Computed values

Crystal & Space group & System & Method & Remark & Result & observed \\
\hline
InN & - & - & DFT-HSE06 & - & theoretical Eg^dir 0.558 eV & band gap = 0.7 eV (wurtzite, 298 K, approximate) \\
ordered Ge₀.₅Si₀.₅O₂ & P2₁/c & - & DFT-PBEsol & - & ΔE relative to the Pmn21 configuration -7.831 meV/atom & - \\
Na₃CuBr₄ & P4̄3m & - & PW91 & doubtful & hole eff. mass (directional harmonic avg.) 4.591 m_0 & - \\
CdNiFe₄O₈ & R3m & lattice parameters set to MgNiFe₄O₈ values & LAK & - & total magnetic moment per atom 1.57 μB/atom & - \\
AgZn & R3̄m & - & DFT (LDA) & - & volume 14.8 A^3/atom & AgZn (Pm-3m): volume = 15.72 Å³/atom (diffraction) \\
BiAlO₃ & R3m & +2.4% biaxial strain in (0001), no Poisson relaxation & DFT-r2SCAN & - & theoretical band gap 3.11 eV & - \\
BiAlPAs & R3m & - & PET-OMat-S (machine-learned potential) & - & volume 27.9 A^3/atom & - \\
NaCuSe & P4/nmm & (110)-plane biaxial strain: +0.8% & DFT-PBE & without LO-TO splitting & maximum zone-center phonon frequency (no LO-TO splitting) 178 1/cm & - \\
TaSi & Pnma & - & DFT (LDA) & doubtful: it includes the strain energy of another functional's geometry & ΔHf -0.45 eV per atom & - \\
KLuF4 & R-3m & - & PET-MAD-S 1.6 (machine-learned potential) & - & volume 15.3 A^3/atom & - \\
ordered Ta₀.₃₇₅Nb₀.₆₂₅ & Pmmm & - & DFT-PBEsol & - & ΔHf 0.00 eV per atom & - \\
GePb₅ & P3m1 & - & DFT-PBEsol & - & near-Fermi-level density of states (DOS, window half-width ≈ 0.2 eV) 0.265 states/eV per atom & - \\